At the rev-vdW-DF2 level, indium monosulfide (InS) (R$\bar{3}$m) (-3% biaxial strain in the (0001) plane, other dimensions held) (remark: without LO-TO splitting) shows a highest-frequency Γ mode without LO–TO splitting of 304 cm^-1. Experimentally, unstrained InS (Pnnm) has a highest zone-centre phonon of 317.6 cm⁻¹ (single crystal, 300 K, Raman scattering). According to PET-OMat-S (machine-learned potential), LaRbSSe (R3m) (remark: without LO-TO splitting) has a highest-frequency Γ mode without LO–TO splitting of 209 cm^-1. At the DFT-PBEsol level, Ge$_4$Si$_3$C (Pm) (remark: without LO-TO splitting) shows a highest-frequency Γ mode without LO–TO splitting of 600 cm^-1. According to DFT (r2SCAN), hafnium mononitride (HfN) (P$\bar{6}$2m) (remark: doubtful; without LO-TO splitting) has a highest-frequency Γ mode without LO–TO splitting of 732 cm^-1. At the DFT (r2SCAN) level, TaRu$_2$In intermetallic (Fm$\bar{3}$m) (remark: without LO-TO splitting) shows a highest-frequency Γ mode without LO–TO splitting of 231 cm^-1. At the DFT-PBEsol level, In$_3$CuSb$_2$Te$_2$ (P$\bar{4}$m2) (-3% uniaxial strain along [100]) (remark: without LO-TO splitting) shows a highest-frequency Γ mode without LO–TO splitting of 185 cm^-1. According to DFT-PBEsol, magnesium lutetium oxide (MgLu$_2$O$_4$) (Fd$\bar{3}$m) (remark: without LO-TO splitting) has a highest-frequency Γ mode without LO–TO splitting of 573 cm^-1. According to DFT-PBEsol, magnesium cadmium zinc telluride (MgCdZn$_3$Te$_5$) (R3m) (remark: without LO-TO splitting) has a highest-frequency Γ mode without LO–TO splitting of 279 cm^-1.